With HSE, we obtain for the Ta-Cu-Zn compound TaCuZn2 [P4/mmm, No. 123] a density of states within about 0.2 eV of the Fermi level of 0.274 states/eV per atom and a mean Fermi velocity of 9.305 10⁵ m/s.

With r²SCAN-L, we obtain for HfNb2Ge [Cmcm] a density of states within about 0.2 eV of the Fermi level of 0.609 states/eV per atom.

With HSEsol, we obtain for the (110) face of Ag-Cu-In-Bi compound AgCuIn2Bi2 [F222, No. 22] (9.7-Å-thick slab) a density of states within about 0.2 eV of the Fermi level of 0.374 states/eV per atom.

Calculations on Ti4AuInC2 [P-6m2] with r²SCAN yield a density of states within about 0.2 eV of the Fermi level of 0.664 states/eV per atom.

Calculations on the (110) surface of TaTcIrAl [F-43m] (13.1 Å film) with HSE yield a density of states within about 0.2 eV of the Fermi level of 0.256 states/eV per atom.

With r²SCAN, we obtain for ordered Sn0.5Ge0.25Si0.25 [Pm, No. 6] a density of states within about 0.2 eV of the Fermi level of 0.051 states/eV per atom.

With GGA-PBEsol, we obtain for the (110) face of manganese iridium silicide Mn2IrSi [F-43m, No. 216] (6.1-Å-thick slab) (remark: doubtful) a density of states within about 0.2 eV of the Fermi level of 0.964 states/eV per atom, a spin polarisation near the Fermi level of -2.39 % and a largest spin moment on one atom of 3.178 μB.

Calculations on the (001) face of magnesium ruthenium oxide MgRuO4 [P2/c, No. 13] (10.1-Å-thick slab) with BEEF-vdW yield a density of states within about 0.2 eV of the Fermi level of 0.676 states/eV per atom.

Calculations on the Hf-Cu-Ga compound Hf2Cu2Ga [P4/mbm, No. 127] with r²SCAN yield a density of states within about 0.2 eV of the Fermi level of 0.479 states/eV per atom.

With r²SCAN+SOC, we obtain for Zr5Ru [C2/m] a density of states within about 0.2 eV of the Fermi level of 1.139 states/eV per atom.

With HISS, we obtain for a (001) film of Mn4Al3 (about 10 Å thick ({100} on the underlying cubic axes)) a density of states within about 0.2 eV of the Fermi level of 0.366 states/eV per atom.

With GGA-PBEsol, we obtain for the (110) face of Sc-Ru-Ag compound Sc4RuAg3 [P4/mmm, No. 123] (9.2-Å-thick slab) a density of states within about 0.2 eV of the Fermi level of 0.902 states/eV per atom.

With HSE, we obtain for the (10-10) face of niobium chromium silicide NbCrSi [P-62m, No. 189] (5.7-Å-thick slab) a density of states within about 0.2 eV of the Fermi level of 0.466 states/eV per atom, a spin polarisation near the Fermi level of -48.67 % and a largest spin moment on one atom of 2.930 μB.

Calculations on the (110) surface of B2 TiRu [Pm-3m] (8.6 Å film) with DFT-LDA yield a density of states within about 0.2 eV of the Fermi level of 0.742 states/eV per atom.

With HISS, we obtain for Ti3Zr3Ge2Si(10-10) surface [P-62m, No. 189] (6.1-Å-thick slab) a density of states within about 0.2 eV of the Fermi level of 0.780 states/eV per atom.

With vdW-DF, we obtain for Mn3Sr2As2O2 [I4/mmm, No. 139] a density of states within about 0.2 eV of the Fermi level of 0.460 states/eV per atom, a spin polarisation near the Fermi level of -15.50 % and a largest spin moment on one atom of 3.516 μB. Experiment gives it an ordered moment of 3.4 μB (for Mn in the Mn₂As₂ layers, at 4 K, by neutron diffraction).

Calculations on a two-dimensional (2D) nanosheet of palladium tin selenide Pd5SnSe2 [I4/mmm, No. 139] (2-layer) with HSE06+D3(BJ) yield a density of states within about 0.2 eV of the Fermi level of 0.361 states/eV per atom.

With WC, we obtain for the ruthenium boride RuB [I41md, No. 109] a density of states within about 0.2 eV of the Fermi level of 0.656 states/eV per atom and a mean Fermi velocity of 3.078 10⁵ m/s.

With HSE12, we obtain for the (110) face of Mg-Ti-Au compound MgTiAu4 [P4/mmm, No. 123] (9.6-Å-thick slab) a density of states within about 0.2 eV of the Fermi level of 0.374 states/eV per atom.

Calculations on the (001) face of Mg-Sc-Pt compound MgScPt [Pnma, No. 62] (4.1-Å-thick slab) with GGA-PBEsol (remark: doubtful) yield a density of states within about 0.2 eV of the Fermi level of 0.551 states/eV per atom.

Calculations on the (100) face of yttrium iron palladium silicide YFePdSi2 [I-4m2, No. 119] (5.9-Å-thick slab) with HISS (remark: doubtful) yield a density of states within about 0.2 eV of the Fermi level of 0.312 states/eV per atom.

With r²SCAN, we obtain for the (001) face of Sr-Pd-Bi compound SrPd5Bi2 [Immm, No. 71] (17.2-Å-thick slab) a density of states within about 0.2 eV of the Fermi level of 0.587 states/eV per atom.

With HSEsol, we obtain for Y5GeTe4(001) surface [I4/m, No. 87] (12.0-Å-thick slab) a density of states within about 0.2 eV of the Fermi level of 0.418 states/eV per atom.

Calculations on a (110)-cut slab of Pt-Cu compound Pt3Cu (thickness ≈ 10 Å, indexed as {100} in the underlying cubic cell, Ti substituted for the outermost Pt) with HSE yield a density of states within about 0.2 eV of the Fermi level of 0.452 states/eV per atom, a spin polarisation near the Fermi level of 15.84 % and a largest spin moment on one atom of 1.270 μB.